Simulation summary

Crystal & Space group & System & Theory & Remark & Result & observed \\
\hline
Cu$_2$GaAlO$_4$ & P-3m1 & uniaxially strained by +1% along [0001] & PBEsol & - & volume per atom 10.5 Å3/atom & - \\
TiSeTe & - & atomically thin sheet, uniaxially strained by +2% along a shortest lattice vector, transverse dimensions unchanged & LDA & - & electronic density of states near the Fermi level (within about 0.2 eV) 0.440 states/eV per atom; strain energy E$_s$ 2.430 meV atom⁻¹; uniaxial stress (tension positive) 1.076 N/m & - \\
HfSiO$_4$ & I-4m2 & under biaxial strain of +0.75% in the (001) plane & SevenNet-l3i5 (machine-learned potential) & - & volume per atom 11.6 Å3/atom & unstrained HfSiO4 (I41/amd): volume 10.73 Å³/atom (diffraction) \\
ordered Sn$_{0.125}$Ge$_{0.875}$Se & Cm & - & LDA & doubtful: it includes the strain energy of another functional's geometry & ΔH$_f$ -0.19 eV atom⁻¹ & - \\
HfNbO4 & I41md & - & optB86b-vdW & doubtful: it includes the strain energy of another functional's geometry & ΔH$_f$ -3.20 eV atom⁻¹ & - \\
La$_2$ScYO$_6$ & P4/mmm & - & SCAN & - & theoretical E$_g$^dir 2.373 eV & - \\
GeSSe & P3m1 & - & PBE+D3(BJ) & - & B$_0$ 40 GPa & - \\
Ba$_2$ScTaO$_6$ & Amm2 & uniaxially strained by +0.5% along [010] & PBE & - & volume per atom 14.6 Å3/atom & - \\
Ag$_2$CuSn & Pmn2$_1$ & (100) plane strained biaxially by +1.6%, remaining dimensions unchanged & MACE-MPA-0 (machine-learned potential) & - & strain energy E$_s$ 4.019 meV atom⁻¹; average in-plane stress (tensile positive) 2.168 GPa & - \\
YScInN$_3$ & Imm2 & - & SevenNet-l3i5 (machine-learned potential) & - & volume per atom 13.2 Å3/atom & - \\
RuIr$_2$NbO$_8$ & Cmmm & - & LDA & - & electronic density of states near the Fermi level (within about 0.4 eV) 0.402 states/eV per atom & - \\
NaLaZr$_2$O$_6$ & P4/mmm & - & PBEsol & - & elastic tensor component C$_{33}$ 341.6 GPa; elastic tensor component C$_{44}$ 55.71 GPa; Hill-averaged Poisson ratio 0.300; polycrystalline longitudinal elastic wave velocity v$_l$ 7.144 km s⁻¹; polycrystalline transverse sound velocity 3.820 km s⁻¹; Debye temperature from elastic constants 530.2 K & - \\